Formula; Symmetry; Case; Functional; Remark; Result; observed
LaPt3; I41/amd; -; DFT (r2SCAN); -; volume 21.3 Å³ per atom; LaPt3 (Pm-3m): volume = 16.91 Å³/atom (diffraction)
BaScF₅; C2/m; -; DFT (r2SCAN); -; volume 14.8 Å³ per atom; -
Y₂CuO₂Cl₃; P2₁/m; no spin; r²SCAN+rVV10; -; calculated band gap 0.66 eV; -
chromium monoboride; Cmcm; -; DFT (r2SCAN); -; "calculated density 6.31 g/cm³; energy relative to competing phases 8 meV atom⁻¹; cohesive energy (E_coh) 5.25 eV atom⁻¹"; density = 6 g/cm³
NiZr₂S₄; Pm; -; DFT (r2SCAN); -; "calculated density 4.52 g/cm³; cohesive energy (E_coh) 5.55 eV atom⁻¹"; -
Sc₃AgN; Pm-3m; (110) surface plane; DFT (r2SCAN); -; work function 2.83 eV; -
perovskite-type Sc₃InB; -; -; r²SCAN+rVV10; -; total magnetic moment per atom 0.00 μ_B/atom; -
Ca₂SnSe₃; Imm2; -; DFT (r2SCAN); -; "calculated density 4.50 g/cm³; energy relative to competing phases 38 meV atom⁻¹; cohesive energy (E_coh) 4.16 eV atom⁻¹"; -
Pb₂BiO₂(PO₄); Pnma; -; DFT (r2SCAN); -; ΔH_f -1.77 eV atom⁻¹; -
GaHf11N12; R3m; -; DFT-PBEsol; -; ΔH_f -1.72 eV atom⁻¹; -
Si: silicon with 2 C, 1 N and 1 H added, and 1 Si removed, structure 6b2d71; -; -; PBEsol; -; energy referenced to the starting point 1.05 eV; -
TiCoCuSn; F-43m; (111) surface plane; DFT (r2SCAN); may be polar; specific surface energy 1.67 J/m^2; -
Ba₂YAsO₆; Fm-3m; -; DFT (r2SCAN); -; "calculated density 6.45 g/cm³; cohesive energy (E_coh) 5.65 eV atom⁻¹"; -
GaAs doped to 10^15.4 cm⁻³ with magnesium, grown at 600 °C in 10^−1 bar of hydrogen with the anion chemical potential a fraction 0.5 of the way from the anion-poor to the anion-rich limit, and subsequently annealed at 450 °C; -; -; r²SCAN; -; "log10 of the free hole concentration p in cm⁻³ 15.40; dopant chemical potential relative to saturation -0.862 eV"; -
Na₃Mg₂SbO₆; C2/m; -; hybrid DFT (HSE06); -; calculated band gap 5.14 eV; -
Si₂O₃Cl₂; P321; -; r²SCAN+rVV10; -; calculated band gap 6.40 eV; -
Ag₂Sb₂O₇; R-3m; -; DFT (r2SCAN); -; "calculated density 7.01 g/cm³; energy relative to competing phases 22 meV atom⁻¹; cohesive energy (E_coh) 3.82 eV atom⁻¹; total density of states (TDOS) at E_F 0.12 per eV per atom"; -
LiAgO; I4/mmm; neutral Ag vacancy, Ag-rich; DFT (r2SCAN); -; energy of formation 1.36 eV; -
Sc₂MgGa₂; P4/mbm; -; DFT-PBE; -; ΔH_f -0.51 eV atom⁻¹; -
La2C2Cl; C2/c; -; r²SCAN+rVV10; -; volume 20.7 Å³ per atom; -
Au deposited on strained Pd(100) (ε = −2%) at 320 K with a flux of 0.15 ML/s; -; -; DFT-PBE; -; activation energy for step descent 0.483 eV; -
LiPtBi; P4/nmm; (001) surface plane; r²SCAN+rVV10; -; specific surface energy 0.45 J/m^2; -
antiperovskite Ca₃PN; Pnma; (100) surface plane; r²SCAN+rVV10; -; ionization energy 2.17 eV; -
ThFe₂Si₂; I4/mmm; -; DFT (r2SCAN); -; volume 16.4 Å³ per atom; -